Calculated properties

Crystal, Symmetry, Case, experiment, Functional, Remark, Result
NbWO5, I4mm, -, -, LDA, doubtful: it includes the strain energy of another functional's geometry, enthalpy of formation -2.54 eV per atom
TiSeTe, Pm, -, -, PBE+D3(BJ), -, average distance from the Ti site to its 8 nearest neighbors 2.860 angstrom
GeSb2S4, R3m, at 3 GPa, -, rVV10, -, change in cell volume -6.229 %
GeSiN2O, P2_1, -1% biaxial strain in the (100) plane, -, PBE, -, energy difference ΔE with respect to the unstrained lattice 2.057 meV/atom; average in-plane stress (tensile positive) -2.313 GPa
CoPd, R-3m, -, -, PBE, -, cell parameter a 2.680 angstrom; unit cell dimension c 12.89 angstrom; calculated density 10.28 g/cm3; average nearest-neighbor distance 2.647 angstrom; minimum first-shell distance around Co 2.647 angstrom; distance from Co to its farthest first-shell neighbor 2.680 angstrom
Mg2SSe, P-4m2, -, -, revPBE, -, lowest zone-center optical phonon frequency (negative if imaginary) 111.3 cm⁻¹
Al4In4P4Sb3As, R3m, -1% biaxial strain in the (0001) plane, -, HSE06@PBE, -, calculated VBM–CBM gap 0.83 eV
GaInAsSb, P3m1, -, -, r2SCAN, -, average DOS within approximately ±0.2 eV of the Fermi level 0.075 states/eV per atom
6H-SiC, P63mc, started as P63mc (form 1), "volume 10.36 Å³/atom (6-layer polytype, diffraction)", PET-OMat-S (machine-learned potential), -, volume 10.5 Å^3/atom
Cd2SSe, P3m1, -, -, PET-OMat-S (machine-learned potential), -, volume 28.0 Å^3/atom
HfSi2N4, Pm, -3% uniaxial strain along [010], -, LDA, -, calculated VBM–CBM gap 2.09 eV
ZrHfGe2O8, Cm, -, -, r2SCAN, -, "calculated density 5.947 g/cm3; average nearest-neighbor distance 1.861 angstrom; cell parameter a 12.47 angstrom; cell length b 3.838 angstrom; unit cell dimension c 6.633 angstrom; ∠(a, c) of the conventional cell 107.3 degrees"
lanthanum yttrium sulfide (LaYS3), P3m1, +1% uniaxial strain along [11-20], -, PBE, -, energy difference ΔE with respect to the unstrained lattice 0.081 meV/atom; uniaxial tensile stress (negative in compression) 0.122 GPa
CuNa4KSb2, R-3m, -, -, HSE03, -, calculated minimum direct band gap 1.510 eV
Bi2Li3Na3, P3m1, -, -, r2SCAN, -, directional harmonic mean hole mass ⟨1/mh*⟩⁻¹ 0.215 m_0
Sn2Si3, R-3m, on the lattice of Ge2Si3, -, PET-OMat-S (machine-learned potential), without LO-TO splitting, highest phonon wavenumber at q = 0 (without LO–TO splitting) 517 cm⁻¹